Benchmark for FeB (Pnma)

Net moment. Calculations give 1.062 μB/atom with LAK, 0.582 μB/atom with OFR2, 0.553 μB/atom with WC, 0.552 μB/atom with AM05, 0.57 μB/atom with RPBE, 0.598 μB/atom with revPBE, 0.53 μB/atom with LDA, 0.561 μB/atom with optB88-vdW, 0.555 μB/atom with PBEsol, 0.58 μB/atom with MS2, 0.562 μB/atom with PBE, 0.893 μB/atom with r2SCAN, 0.556 μB/atom with vdW-DF-cx and 0.597 μB/atom with TM. In the lab it is 0.56 μB (saturation moment per atom, FeB type, bulk magnetic measurements), 0.549 μB (saturation moment per atom, powder, magnetometry) and 0.55 μB (saturation moment per atom, beta-FeB type, 4 K, magnetometry).

Young's modulus. Calculations give 377 GPa with PBEsol. In the lab it is 343.23 GPa (293 K).

Density. Calculations give 7.156 g/cm³ with PBEsol and 7.356 g/cm³ with LDA. Experiment gives 6.75 g/cm³.

Volume. Calculations give 7.992 Å³/atom with CHGNet 0.3.0 (machine-learned potential), 7.733 Å³/atom with PBEsol, 7.807 Å³/atom with MACE-MPA-0 (machine-learned potential), 7.523 Å³/atom with LDA, 7.969 Å³/atom with PET-OMat-S (machine-learned potential) and 7.977 Å³/atom with SevenNet-0 (machine-learned potential). In the lab it is 8.23 Å³/atom (300 K, diffraction).

Bulk modulus. Calculations give 318 GPa with PBEsol. Measurements give 248 GPa (powder, X-ray diffraction in a diamond anvil cell to 24 GPa).

Formation energy. Calculations give -0.452 eV/atom with PBEsol and -0.369 eV/atom with PET-OMat-S (machine-learned potential). Experiment gives -17 kcal/mol, or -0.369 eV/atom (formation enthalpy, 298 K), -71.1 kJ/mol, or -0.368 eV/atom (formation enthalpy, 298 K), -71.13 kJ/mol, or -0.3686 eV/atom (formation enthalpy, 298 K) and -73 kJ/mol, or -0.3783 eV/atom (formation enthalpy, quoted from thermochemical reference data).